Computed values

1. RbSr3Cu11GaO16 [Cm]: HSE06 computed E$_{g}$ (direct) 2.80 eV, density 5.03 g cm⁻³, E$_{compound}$ − E$_{competing}$ phases 50 meV/atom
2. Sn$_{2}$Ca$_{3}$Se$_{2}$S$_{3}$ [I4/mmm, tetragonal]: HSE06 computed E$_{g}$ (direct) 0.21 eV, computed band gap with SOC 0.15 eV
3. CuInTe2 [I-42d]: HSE06 computed E$_{g}$ (direct) 0.97 eV, computed band gap with SOC 0.72 eV [expt.: band gap = 0.95 eV (chalcopyrite, 298 K)]
4. AlLi$_{3}$Sb$_{2}$ [Cmce, orthorhombic]: r²SCAN+rVV10 computed E$_{g}$ (direct) 1.17 eV
5. HfSc$_{2}$HgS$_{6}$ [Imma, orthorhombic]: HSE06 computed E$_{g}$ (direct) 1.61 eV, computed band gap with SOC 1.59 eV
6. AuBa$_{3}$I$_{5}$ [Pnma, orthorhombic]: r²SCAN+rVV10 computed E$_{g}$ (direct) 2.04 eV
7. TlVO3 [Pbcm]: HSE06 computed E$_{g}$ (direct) 4.08 eV, computed band gap with SOC 3.99 eV
8. Al$_{2}$GaAs$_{3}$ [Cmc2$_{1}$, orthorhombic]: r²SCAN+rVV10 computed E$_{g}$ (direct) 1.86 eV
9. Ca$_{4}$CN$_{4}$ [P-1, triclinic]: HSE06 computed E$_{g}$ (direct) 2.85 eV, density 2.64 g cm⁻³
10. K5TlBi4Se2S8 [R-3m]: r²SCAN+rVV10 computed E$_{g}$ (direct) 1.15 eV
11. magnesium zirconate (MgZrO$_{3}$) [R3c, rhombohedral]: r²SCAN computed E$_{g}$ (direct) 5.31 eV
12. 2H-molybdenum ditelluride: HSE06 computed E$_{g}$ (direct) 1.44 eV, computed band gap with SOC 1.06 eV [expt.: smallest direct gap = 1.06 eV (spectroscopic ellipsometry), band gap = 1.0 eV (single crystal, resistivity versus temperature)]
13. InGeAsS [P63mc]: HSE06 computed E$_{g}$ (direct) 1.29 eV, computed band gap with SOC 1.19 eV
14. Co$_{3}$Sr$_{4}$O$_{10}$ [P2$_{1}$/c, monoclinic]: HSE06 computed E$_{g}$ (direct) 2.50 eV
15. SiP2O7 [P63/m]: HSE06 computed E$_{g}$ (direct) 8.22 eV
16. Zn$_{2}$BeSi$_{3}$As$_{6}$ [C2, monoclinic]: HSE06 computed E$_{g}$ (direct) 1.75 eV
17. Ra2MgH2S2 [P-4m2]: HSE06 computed E$_{g}$ (direct) 3.71 eV, computed band gap with SOC 3.49 eV, density 5.37 g cm⁻³, E$_{compound}$ − E$_{competing}$ phases 123 meV/atom
18. LiNd$_{3}$CuHfS$_{4}$O$_{28}$Te$_{4}$ [P1, triclinic]: r²SCAN+U (remark: 4f levels left out) computed E$_{g}$ (direct) 2.69 eV
19. chromium tantalate (CrTaO$_{4}$) [P-42$_{1}$m, tetragonal]: r²SCAN computed E$_{g}$ (direct) 2.42 eV [expt.: CrTaO4 (alloy, P42/mnm): band gap = 2.82 eV (UV-vis diffuse reflectance)]
20. Hg11O4I2BrCl [P1]: HSE06 computed E$_{g}$ (direct) 2.21 eV, computed band gap with SOC 1.98 eV
21. neodymium gallate (NdGaO$_{3}$) [Pnma, orthorhombic]: HSE06 (remark: 4f levels left out) computed E$_{g}$ (direct) 5.67 eV [expt.: smallest direct gap = 6.29 eV (generalized ellipsometry)]
22. AlMg$_{2}$CuSe$_{4}$ [I-42m, tetragonal]: r²SCANh computed E$_{g}$ (direct) 2.69 eV, computed band gap with SOC 2.66 eV, density 3.96 g cm⁻³, E$_{compound}$ − E$_{competing}$ phases 17 meV/atom
23. Al$_{3}$YC$_{3}$ [P6$_{3}$/mmc, hexagonal]: HSE06 computed E$_{g}$ (direct) 1.71 eV, computed band gap with SOC 0.60 eV
24. lanthanum magnesium pentaborate (LaMgB$_{5}$O$_{10}$) [P2$_{1}$/c, monoclinic]: HSE06 computed E$_{g}$ (direct) 7.81 eV